Calculations on ScZr4TiSi4 (No. 83) with vdW-DF2 yield a density of states within about 0.4 eV of the Fermi level of 0.846 states/eV per atom.
Calculations on the point defect Zr_{Hf} in HfFe2Al (No. 123) (doped with 25% zirconium) with PBEsol+DMFT yield a largest lasting moment of a d shell in the paramagnet of 0.463 μB and a largest instantaneous moment of a d shell of 1.726 μB.
As measured, ScN (Fm-3m) has a volume of 11.46 Å³/atom (diffraction). Calculations on zinc-blende ScN (No. 216) with DFT-LDA yield a volume of 13.8 Å³/atom.
Experiment gives Ga2AlN3 (alloy, P63mc) a band gap of 4.09 eV (film, photoluminescence peak). Calculations on Ga2AlN3 (No. 6) with HSE yield a theoretical widest gap near the Fermi level of 3.696 eV and a theoretical gap between filled and empty levels of 3.696 eV.
Calculations on the point defect V_{In} (q = 0) (site 4 of 6) in In2NP (No. 156) (36-site supercell, all Δμ = 0 relative to the elemental phases) with WC (remark: doubtful: it includes the strain energy of another functional's geometry) yield a defect formation energy of 4.35 eV.
With HSE, we obtain for La2Cu2SO3 (No. 166) a median energy of the optical transitions of 7.303 eV.
With SevenNet-0 (machine-learned potential), we obtain for the (001) surface of Cu2HfS2Se (C2/m) (6.6 Å film) a surface energy of 0.31 J/m2.
With r²SCAN+SOC, we obtain for Ga substituting for Ge in Y2Rh3Ge (R-3m) (1 in 4) (remark: doubtful: it includes the strain energy of another functional's geometry) a substitution energy of 0.14 eV.
Calculations on the point defect V_{H} (q = 0) in NaHF2 (No. 58) (32-site supercell, all Δμ = 0 relative to the elemental phases) with DFT-LDA (remark: doubtful: it includes the strain energy of another functional's geometry) yield a defect formation energy of 4.35 eV.
With GGA-PBEsol, we obtain for a thin film exposing the (0001) face of Fe2Al (slab thickness ca. 10 Å, Miller indices {111} in the underlying cubic lattice, Co substitution at the outermost Fe positions) a work function of 4.14 eV.
Calculations on the point defect Ir_{Al} (q = 0) in Ir4Ga3Al (No. 123) (32 atoms/cell) with r²SCAN yield a density of states within about 0.4 eV of the Fermi level of 0.389 states/eV per atom.
Calculations on InAl4As4Sb (Imm2) with r²SCAN yield a hole mass (harmonic mean over directions) of 0.363 m_e.
With GGA-PBEsol, we obtain for the (010) surface of Mn2Fe3Al3 (Immm) (7.9 Å film) (remark: doubtful) a mean distance to the nearest neighbour of 2.360 Å, a distance between the film's outermost nuclei of 6.307 Å and a shortest distance between two atoms of 2.254 Å.
Calculations on the (110) surface plane of Pt2Cu3 (No. 84) (film thickness 8.2 Å) with vdW-DF-C09 yield a density of states within about 0.2 eV of the Fermi level of 0.612 states/eV per atom.
With SCAN+rVV10, we obtain for the point defect Sc_{Zr} (next to 6 S) in Hf3Zr2S6Se4 (No. 156) (site fraction 1/6) (remark: doubtful: it includes the strain energy of another functional's geometry) a substitution energy of 0.68 eV.
Calculations on the (110) surface plane of PdNiSb (No. 216) (film thickness 6.2 Å) with TM yield a theoretical band gap of 0.00 eV.